{"formula": "MgHf₂N₃", "sg": "Immm", "xc": "DFT (r2SCAN)", "calculated E_g [eV]": 0.00}
{"formula": "Ba4AgGa5Se12", "sg": "P-4", "xc": "hybrid DFT (HSE06)", "calculated E_g [eV]": 2.65}
{"formula": "Pd8ReSe15", "sg": "P1", "xc": "r2SCAN+rVV10", "elastic shear modulus [GPa]": 20, "Young's modulus [GPa]": 55}
{"formula": "Tm₂N", "sg": "R3̄m", "xc": "DFT (r2SCAN)", "remark": "4f levels left out", "calculated E_g [eV]": 0.00}
{"formula": "Ti16GaSi31", "sg": "C2", "xc": "DFT (PBEsol)", "magnetic moment per atom [μ_B/atom]": 0.00}
{"formula": "ZnBe₃Te₄", "sg": "I4̄2m", "xc": "hybrid DFT (HSE06)", "E_f [eV/atom]": -0.52}
{"formula": "CaAlO(BO₃)", "sg": "Ccc2", "xc": "hybrid DFT (HSE06)", "calculated E_g (direct) [eV]": 6.59}
{"formula": "SOF2", "sg": "P21/c", "xc": "r2SCAN+rVV10", "E_f [eV/atom]": -1.65}
{"formula": "ordered Ba₀.₂Sr₀.₈O", "sg": "C2/m", "case": "(201) slab", "xc": "DFT (r2SCAN)", "surface energy σ [J/m2]": 0.73}
{"formula": "LaNi₂In", "sg": "Pmma", "case": "(100) slab", "xc": "RPBE", "energy of adsorption of CO (GGA-RPBE) [eV]": -1.93}
{"formula": "BaAuGa", "sg": "P6₃/mmc", "case": "(101̄2) slab", "xc": "DFT (r2SCAN)", "surface energy σ [J/m2]": 0.55}
{"formula": "ScZrN2", "sg": "P4/mmm", "xc": "phonons alone in r2SCAN, at 300 K", "electron mean free path λ at 300 K (r2SCAN) [nm]": 10.7}
{"formula": "HgGa₄As₄S", "sg": "R3m", "case": "(112̄0) slab", "xc": "DFT (r2SCAN)", "surface energy σ [J/m2]": 0.59}
{"formula": "Hf2TiO6", "sg": "Pbcn", "xc": "the study of doping limits (r2SCAN, against HSE06's band edges)", "p-type Fermi-level pinning energy above the valence-band maximum [eV]": 1.65, "depth of the n-type pinning level below the bottom of the conduction band [eV]": 0.30}
{"formula": "LiAsN₂", "sg": "Pna2₁", "xc": "DD-RSH-CAM with spin-orbit coupling", "calculated E_g [eV]": 5.86}
{"formula": "KTbSe₄", "sg": "P4/nbm", "xc": "hybrid DFT (HSE06)", "remark": "4f levels left out", "calculated E_g (direct) [eV]": 2.18}
{"formula": "Mg₅Pd₆Bi", "sg": "Cmmm", "xc": "DFT (r2SCAN)", "elastic shear modulus [GPa]": 23, "Young's modulus [GPa]": 65}
{"formula": "rhombohedral YOF", "sg": "R3̄m", "xc": "DFT (r2SCAN)", "bulk modulus [GPa]": 146}
{"formula": "Zr₂TiO₆", "sg": "P4₂/mnm", "xc": "G0W0@r2SCAN (with r2SCAN's spin-orbit coupling added)", "calculated minimum direct band gap (G0W0+SOC) [eV]": 4.53, "calculated G₀W₀+SOC gap difference E_g(direct) − E_g(fundamental) [eV]": 0.06}
{"formula": "La₄Mg₃In", "sg": "R3̄m", "xc": "r2SCAN+rVV10", "E_f [eV/atom]": -0.26}
{"formula": "ordered In₀.₂₅Ga₀.₇₅N", "sg": "Cm", "xc": "G0W0 with the Wannier-Mott model (from r2SCAN)", "remark": "with the binding by the Wannier-Mott model", "calculated optical gap E_opt from G_0W_0 plus the Bethe-Salpeter equation [eV]": 2.27, "experiment": "In0.25Ga0.75N (alloy, wurtzite, P63mc): band gap = 2.71 eV (film, spectroscopic ellipsometry)"}
{"formula": "Tl₂Cu₂SnTe₄", "sg": "Ibam", "xc": "DFT (r2SCAN)", "E_f [eV/atom]": -0.21}
{"formula": "RbAgBi₂O₄", "sg": "C2/m", "case": "(201̄) slab", "xc": "r2SCAN+rVV10", "semilocal EA [eV]": 1.11, "depth of the valence band maximum below the vacuum level in semilocal DFT [eV]": 3.26}
{"formula": "Ti2Rh5Al", "sg": "Pbam", "case": "compare: mixture", "xc": "DFT (LDA)", "V_LDA [Å3/atom]": 13.41, "energy of formation ΔE_f (DFT-LDA) [eV/atom]": -0.872}